At the r2SCAN level, rhombohedral sodium barium magnesium hydride Na2Ba5Mg3H18 [#148] shows an atomic volume of 15 Å³ per atom. According to r2SCAN, the (1 1 0) surface of cubic Sr3Y2Mo3O6N6 [#206] has a surface energy σ of 1.2 J/m2. At the r²SCAN+U level, triclinic Ba6Mn5V2O3(PO4)(P2O7)5 [#1] (remark: the magnetic order is undecided) shows a net magnetic moment μ of 0.1 μB per atom. According to r2SCAN, monoclinic Mg2Si3O8 [#12] has a theoretical density of 3.69 g/cm³, a ΔE vs. competing phases of 125 meV/atom and an E_coh per atom of 6.02 eV atom⁻¹. According to r2SCAN, monoclinic AgCuU2V2O12 [#14] has a theoretical density of 5.11 g/cm³, a ΔE vs. competing phases of 34 meV/atom and an E_coh per atom of 5.87 eV atom⁻¹. At the r2SCAN level, W4Co15 [P63/m] shows a G of 109 GPa and a modulus of elasticity of 282 GPa. At the r2SCAN level, cubic intermetallic HfRuIrIn [#216] shows a net magnetic moment μ of 0.0 μB per atom. According to r2SCAN, NaO2 [Pnnm] has a theoretical density of 2.31 g/cm³, a ΔE vs. competing phases of -30 meV/atom and an E_coh per atom of 3.11 eV atom⁻¹. Experiment gives it a density of 2.25 g/cm³ (marcasite type (III), below -77 C). According to r²SCANh, monoclinic ordered LaIn0.5Al0.5O3 [#14] has a net magnetic moment μ of 0.0 μB per atom. At the r2SCAN level, the (0 0 1) surface of orthorhombic titanium aluminum silicide Ti4Al3Si5 [#38] (another termination) shows a surface energy σ of 1.6 J/m2. At the r²SCAN+rVV10 level, the (0001) surface of trigonal indium telluride In2Te [#164] shows a work function of 3.8 eV. According to r2SCAN, trigonal intermetallic RuPt2 [#164] has a theoretical density of 18.51 g/cm³, a ΔE vs. competing phases of 53 meV/atom, an E_coh per atom of 5.86 eV atom⁻¹ and a DOS(E_F) of 1.26 per eV per atom. At the r2SCAN level, the point defect He_i in hexagonal intermetallic LuNi2Al3 [#191] (remark: in a cell of 18 atoms) shows a binding energy of a single interstitial He atom of -2.03 eV and a change in cell volume induced by one extra helium atom of 5.8 Å³. According to r2SCAN, tetragonal scandium ruthenium telluride Sc2RuTe2 [#122] has a G of 34 GPa and a modulus of elasticity of 91 GPa. At the vdW-DF-cx level, BiSeS [Cmc21] shows a theoretical density of 6.92 g/cm³ and a ΔE vs. competing phases of 24 meV/atom. According to r2SCAN, monoclinic Nb2PSe2 [#11] (remark: the magnetic order is undecided) has a largest local moment of 0.24 μB, a μ_0M of 0.00 T, an absolute value of the spin polarization at E_F of 0.00 % and an energetic preference for ferromagnetism over the lowest-lying alternative ordering of -2 meV per magnetic atom. At the the study of a defect (r²SCAN, against HSE06's band edges) level, the point defect H_i in hexagonal calcium tin oxide Ca3SnO [#194] shows a mid-gap defect formation energy in the most favourable chemical-potential limit of 0.59 eV. At the an optimally tuned hybrid (PBE-based, with a spin-orbit correction) level, rhombohedral Ca6N2Te3 [#167] shows an offset of the lowest direct gap above the band gap, calculated with the optimally tuned hybrid of 0.00 eV. According to HSE06, rhombohedral lithium lutetium nitride Li6LuN3 [#166] has an atomic volume of 11 Å³ per atom. According to r2SCAN, monoclinic ordered Mg0.5Cd0.5Co4B4 [#13] has an incompressibility of 185 GPa. According to r2SCAN, monoclinic lithium iron oxide LiFeO2 [#12] has an incompressibility of 127 GPa. In experiments on LiFeO2 (disordered rock salt, Fm-3m), the bulk modulus is 152.8 GPa (300 K, synchrotron powder XRD). At the r²SCAN+rVV10 level, the (0 0 1) surface of monoclinic aluminum tantalum oxide AlTaO4 [#12] shows an ionisation energy of 7.2 eV. According to r2SCAN, a neutral O vacancy in BeAl2O4 [Pnma] has a net moment change per monovacancy (ΔM_vac) of 0.00 μB. According to HSE06, monoclinic magnesium cadmium selenide Mg2CdSe3 [#9] has a calculated direct band gap of 2.89 eV and a calculated band-gap energy (incl. SOC) of 2.76 eV.